First-principles data

Formula, Symmetry, System, Functional, Remark, Result, experiment
Cd4HgSe5, Imm2, -, LDA, -, volume 27 Å³/atom, -
ZnGa2Se4, C2, -, GLLB-SC, -, calculated band gap 2.5 eV, "ZnGa2Se4 (phase not stated): band gap 2.2 eV (298 K, approximate)"
MgZn2O3, Cm, -1.2% biaxial strain in the (100) plane, PBEsol, -, volume 12 Å³/atom, -
SiO2, Fddd, +1% biaxial strain in the (001) plane, r2SCAN, -, mean electron mass 0.52 m_e, "SiO2 (amorphous): electron mass 0.5 m_e (film, tunnelling effective mass, thermally grown thin oxide, Fowler-Nordheim tunnelling)"
AgAuTcCl6, R3, -, LDA, -, calculated band gap 0.0 eV, -
SiSn, F-43m, -, r2SCAN, without LO-TO splitting, top optical phonon 349 cm-1, -
Cd2AsCl, P3m1, -1.2% biaxial strain in the (0001) plane, PBE0, -, calculated band gap 0.0 eV, -
CO2, P6222, at 6 GPa, GW (G0W0 from PBE), -, calculated smallest direct gap 9.509 eV, -
Mg2Te3O8, C2/c, -, HSE06@PBE, -, calculated smallest direct gap 4.832 eV, -
PtZnSeTe, P4/mmm, -, PET-OMAD-S (machine-learned potential), -, volume 20 Å³/atom, -
BaGa2As2, P21/c, -4.5% biaxial strain in the (010) plane, PBEsol, -, longest distance from As to its first shell of neighbours 2.565 Å; strain normal to the (010) plane 3.967 %, -
Ga3ScO6, R3, R3 order with 39% unlike pairs, PBE, doubtful: it includes the strain energy of another functional's geometry, energy relative to the R3 order with 50% unlike pairs 0.394 meV/atom, -
Sc4AlBN6, P3m1, -, r2SCAN, -, energy of formation -1.4 eV/atom, -
B3 MgTe, -, -, PBE0, -, calculated band gap 4.1 eV, band gap 3.6 eV
HfTiCN, R3m, -, r2SCAN, doubtful: it includes the strain energy of another functional's geometry, energy of formation -1.6 eV/atom, -
Cd4HgTe5, P3m1, -, PBEsol, -, density 6.228 g/cm³; mean distance to the nearest neighbour 2.814 Å; lattice constant a 4.594 Å; lattice constant c 37.59 Å; mean distance from the Te site to its 4 nearest neighbours 2.815 Å, -